Computed values

r2SCAN run on TaWCr2P4 [Amm2], at 9 GPa finished: cell volume per atom = 13.2 Å3/atom
PBEsol run on orthorhombic Cs2CuNbSe4 [#70], +4.5% [001] uniaxial strain finished: cell volume per atom = 33.4 Å3/atom; vs experiment: unstrained Cs2CuNbSe4 (Fddd): volume 33.39 Å³/atom (293 K, diffraction)
PET-MAD-S 1.6 (machine-learned potential) run on orthorhombic Ta2NbWO8 [#44], (001) biaxial strain, ε = -1.6% finished: cell volume per atom = 11.4 Å3/atom
MACE-MPA-0 (machine-learned potential) run on tetragonal BaMn2Sb2 [#139] (remark: not the ground state) finished: cell volume per atom = 26.2 Å3/atom
PBE run on Cd2AsBr [P3m1], -0.5% biaxial strain in the (0001) plane finished: cell volume per atom = 32.8 Å3/atom
rev-vdW-DF2 run on tetragonal ordered CdTe0.5Se0.5 [#123] finished: cell volume per atom = 25.7 Å3/atom
r2SCAN run on cubic TiSi2 [#225] finished: cell volume per atom = 17.4 Å3/atom; vs experiment: TiSi2 (Fddd): volume 14.14 Å³/atom (diffraction)
PBE run on monoclinic W3MoGe3Si5 [#8], +1.6% [001] uniaxial strain finished: cell volume per atom = 14.5 Å3/atom
PBEsol run on rhombohedral MgFeO2 [#166] finished: cell volume per atom = 9.5 Å3/atom
SevenNet-l3i5 (machine-learned potential) run on hexagonal MnNiP [#189], (0001) biaxial strain, ε = -1.5% finished: cell volume per atom = 11.3 Å3/atom
PBEsol run on orthorhombic Na2TeO3 [#28], +0.75% [100] uniaxial strain finished: cell volume per atom = 15.8 Å3/atom; vs experiment: unstrained Na2TeO3 (P21/c): volume 14.67 Å³/atom (diffraction)
r2SCAN run on monoclinic Ag2Cu2TeO6 [#12] finished: cell volume per atom = 13.7 Å3/atom